First-principles data

[PBEsol] Ag3Zn3AlSn (Pm): ρ = 7.985 g/cm^3, average nearest-neighbor distance ⟨dNN⟩ = 2.692 angstrom, a-axis length = 3.113 angstrom, b-axis length = 8.287 angstrom, lattice parameter c = 5.365 angstrom, β (conventional cell) = 90.05 °
[PBE] rock-salt CsBr (Fm-3m), -3% biaxial strain in the (001) plane: ρ = 3.689 g/cm^3, average nearest-neighbor distance ⟨dNN⟩ = 3.583 angstrom, minimum first-shell distance around Cs = 3.583 angstrom, distance from Cs to its farthest first-shell neighbor = 3.732 angstrom, strain along the (001) plane normal = 1.044 %; vs experiment: unstrained CsBr (CsCl structure, Pm-3m): density = 4.45 g/cm³ (293 K, X-ray)
[r2SCAN] K3LaI6 (Fm-3m): ρ = 3.138 g/cm^3, average nearest-neighbor distance ⟨dNN⟩ = 3.442 angstrom, a-axis length = 12.91 angstrom, avg. NN distance at the I site (2 neighbors) = 3.229 angstrom
[PBE] LaZrNO2 (Pmma): ρ = 6.277 g/cm^3, average nearest-neighbor distance ⟨dNN⟩ = 2.163 angstrom, a-axis length = 6.023 angstrom, b-axis length = 3.999 angstrom, lattice parameter c = 6.067 angstrom, avg. NN distance at the Zr site (6 neighbors) = 2.114 angstrom
[PBE] cubic perovskite SrNbO3 (Pm-3m), +1.5% biaxial strain in the (110) plane: ρ = 5.571 g/cm^3, average nearest-neighbor distance ⟨dNN⟩ = 2.199 angstrom, minimum first-shell distance around Sr = 2.834 angstrom, distance from Sr to its farthest first-shell neighbor = 2.915 angstrom, strain along the (110) plane normal = -1.304 %
[PBE] WGeO4 (Pmn21): ρ = 8.353 g/cm^3, average nearest-neighbor distance ⟨dNN⟩ = 1.912 angstrom, a-axis length = 2.814 angstrom, b-axis length = 9.511 angstrom, lattice parameter c = 4.760 angstrom, avg. NN distance at the W site (6 neighbors) = 2.038 angstrom
[PBEsol] Li4NbAg3O8 (C2/m): ρ = 5.553 g/cm^3, average nearest-neighbor distance ⟨dNN⟩ = 2.046 angstrom, a-axis length = 10.51 angstrom, b-axis length = 6.108 angstrom, lattice parameter c = 5.394 angstrom, β (conventional cell) = 98.64 °
[PBEsol] h-ScN: ρ = 3.725 g/cm^3, average nearest-neighbor distance ⟨dNN⟩ = 2.131 angstrom, a-axis length = 3.692 angstrom, lattice parameter c = 4.454 angstrom, avg. NN distance at the Sc site (4 neighbors) = 2.155 angstrom; vs experiment: ScN (phase not stated): density = 4.21 g/cm³ (theoretical density, cubic)
[PBEsol] K5LiSe3 (P-62m): ρ = 2.357 g/cm^3, average nearest-neighbor distance ⟨dNN⟩ = 2.912 angstrom, a-axis length = 8.671 angstrom, lattice parameter c = 4.754 angstrom, avg. NN distance at the Li site (3 neighbors) = 2.479 angstrom
[PBEsol] ScTlSe2 (R-3m): ρ = 6.764 g/cm^3, average nearest-neighbor distance ⟨dNN⟩ = 2.834 angstrom, a-axis length = 3.901 angstrom, lattice parameter c = 22.76 angstrom, avg. NN distance at the Sc site (6 neighbors) = 2.708 angstrom; vs experiment: a = 3.937, c = 23.194 Å (powder)
[PBE] NiAu7 (Fm-3m): ρ = 17.40 g/cm^3, average nearest-neighbor distance ⟨dNN⟩ = 2.894 angstrom, a-axis length = 8.187 angstrom, avg. NN distance at the Ni site (12 neighbors) = 2.894 angstrom
[r2SCAN] WP2 (Pa-3): ρ = 7.870 g/cm^3, average nearest-neighbor distance ⟨dNN⟩ = 2.339 angstrom, a-axis length = 5.920 angstrom, minimum W–neighbor distance d_min = 2.484 angstrom; vs experiment: WP2 (phase not stated): density = 9.17 g/cm³ (X-ray)
[PBEsol] Al5InSb4As2 (Cm): ρ = 4.407 g/cm^3, average nearest-neighbor distance ⟨dNN⟩ = 2.565 angstrom, a-axis length = 15.93 angstrom, b-axis length = 4.278 angstrom, lattice parameter c = 10.20 angstrom, β (conventional cell) = 106.0 °
[PBE] BaS (P63/mmc), wurtzite-type initial configuration: ρ = 3.488 g/cm^3, average nearest-neighbor distance ⟨dNN⟩ = 3.114 angstrom, a-axis length = 5.394 angstrom, lattice parameter c = 6.401 angstrom, minimum Ba–neighbor distance d_min = 3.114 angstrom; vs experiment: BaS (Fm-3m): density = 4.25 g/cm³
[PBE] Pt3Fe (C2/m): ρ = 17.83 g/cm^3, average nearest-neighbor distance ⟨dNN⟩ = 2.715 angstrom, a-axis length = 9.199 angstrom, b-axis length = 2.761 angstrom, lattice parameter c = 4.788 angstrom, β (conventional cell) = 100.8 °; vs experiment: Pt3Fe (isoferroplatinum, Pm-3m): density = 18.41 g/cm³ (calculated from X-ray cell)
[r2SCAN] ordered Sn0.5Si2.5N4 (Pm): ρ = 3.897 g/cm^3, average nearest-neighbor distance ⟨dNN⟩ = 1.748 angstrom, a-axis length = 7.715 angstrom, b-axis length = 2.985 angstrom, lattice parameter c = 7.855 angstrom, β (conventional cell) = 119.0 °
[PBE] B20 NiSi (P213): ρ = 6.227 g/cm^3, average nearest-neighbor distance ⟨dNN⟩ = 2.370 angstrom, a-axis length = 4.524 angstrom, avg. NN distance at the Ni site (13 neighbors) = 2.591 angstrom; vs experiment: NiSi (orthorhombic, Pnma): density = 5.92 g/cm³ (theoretical density)
[r2SCAN] A15 V3Pb (Pm-3n): ρ = 9.617 g/cm^3, average nearest-neighbor distance ⟨dNN⟩ = 2.569 angstrom, a-axis length = 4.991 angstrom, avg. NN distance at the Pb site (12 neighbors) = 2.790 angstrom; vs experiment: a = 4.937 Å (diffraction)
[PBE+D3(BJ)] HgInO2 (P4mm): ρ = 8.858 g/cm^3, average nearest-neighbor distance ⟨dNN⟩ = 2.216 angstrom, a-axis length = 4.072 angstrom, lattice parameter c = 3.927 angstrom, avg. NN distance at the Hg site (4 neighbors) = 2.409 angstrom
[PBEsol] Mg5Sn2O7 (C2/m): ρ = 4.524 g/cm^3, average nearest-neighbor distance ⟨dNN⟩ = 2.052 angstrom, a-axis length = 11.01 angstrom, b-axis length = 4.214 angstrom, lattice parameter c = 7.804 angstrom, β (conventional cell) = 107.3 °
[PBEsol] Tl2CS (R-3m): ρ = 10.09 g/cm^3, average nearest-neighbor distance ⟨dNN⟩ = 2.586 angstrom, a-axis length = 3.690 angstrom, lattice parameter c = 18.97 angstrom, avg. NN distance at the Tl site (3 neighbors) = 2.511 angstrom
[PBEsol] ZnMn2Se4 (Fd-3m), +1% axial strain in the [001] direction: ρ = 5.695 g/cm^3, average nearest-neighbor distance ⟨dNN⟩ = 2.455 angstrom, minimum first-shell distance around Mn = 2.520 angstrom, distance from Mn to its farthest first-shell neighbor = 2.535 angstrom, mean lateral strain ε_lat = -0.388 %
[PBEsol] MnSe2 (Pa-3): ρ = 7.253 g/cm^3, average nearest-neighbor distance ⟨dNN⟩ = 2.399 angstrom, a-axis length = 5.798 angstrom, avg. NN distance at the Se site (4 neighbors) = 2.441 angstrom
[PBEsol] BaK2S2 (P-3m1): ρ = 2.932 g/cm^3, average nearest-neighbor distance ⟨dNN⟩ = 3.075 angstrom, a-axis length = 4.805 angstrom, lattice parameter c = 7.919 angstrom, avg. NN distance at the K site (4 neighbors) = 3.102 angstrom
[PBE] YNiCu (Imma): ρ = 7.158 g/cm^3, average nearest-neighbor distance ⟨dNN⟩ = 2.723 angstrom, b-axis length = 5.246 angstrom, lattice parameter c = 7.289 angstrom, avg. NN distance at the Ni site (6 neighbors) = 2.598 angstrom
[PBE] Sb3Ga2P4As (R3m): ρ = 3.991 g/cm^3, average nearest-neighbor distance ⟨dNN⟩ = 2.506 angstrom, a-axis length = 3.863 angstrom, lattice parameter c = 67.94 angstrom, avg. NN distance at the Sb site (4 neighbors) = 2.937 angstrom
[PBE+D3(BJ)] InB5N6 (P-6m2): ρ = 3.105 g/cm^3, average nearest-neighbor distance ⟨dNN⟩ = 1.628 angstrom, a-axis length = 2.820 angstrom, lattice parameter c = 19.65 angstrom, avg. NN distance at the In site (3 neighbors) = 1.628 angstrom
[PBEsol] CrB (Pnma): ρ = 6.363 g/cm^3, average nearest-neighbor distance ⟨dNN⟩ = 1.949 angstrom, a-axis length = 5.453 angstrom, b-axis length = 2.896 angstrom, lattice parameter c = 4.151 angstrom, avg. NN distance at the Cr site (7 neighbors) = 2.173 angstrom; vs experiment: CrB (Cmcm): density = 6.2 g/cm³ (single crystal)
[PBE] Lu2ZnS4 (Fd-3m): ρ = 5.671 g/cm^3, average nearest-neighbor distance ⟨dNN⟩ = 2.483 angstrom, a-axis length = 10.84 angstrom, avg. NN distance at the Zn site (4 neighbors) = 2.405 angstrom
[PBEsol] dhcp Al: ρ = 2.759 g/cm^3, average nearest-neighbor distance ⟨dNN⟩ = 2.824 angstrom, a-axis length = 2.824 angstrom, lattice parameter c = 9.405 angstrom, avg. NN distance at the Al site (12 neighbors) = 2.843 angstrom; vs experiment: Al (cubic, Fm-3m): density = 2.7 g/cm³ (293 K)
[r2SCAN] NaLiSc2Hf4O12 (Pm): ρ = 7.310 g/cm^3, average nearest-neighbor distance ⟨dNN⟩ = 2.041 angstrom, a-axis length = 5.327 angstrom, b-axis length = 7.752 angstrom, lattice parameter c = 5.643 angstrom, β (conventional cell) = 90.48 °
[r2SCAN] rock-salt NaF (Fm-3m), -2% biaxial strain in the (001) plane: ρ = 3.015 g/cm^3, average nearest-neighbor distance ⟨dNN⟩ = 2.240 angstrom, minimum first-shell distance around Na = 2.240 angstrom, distance from Na to its farthest first-shell neighbor = 2.304 angstrom, strain along the (001) plane normal = 0.820 %; vs experiment: unstrained NaF (villiaumite, cubic, Fm-3m): density = 2.79 g/cm³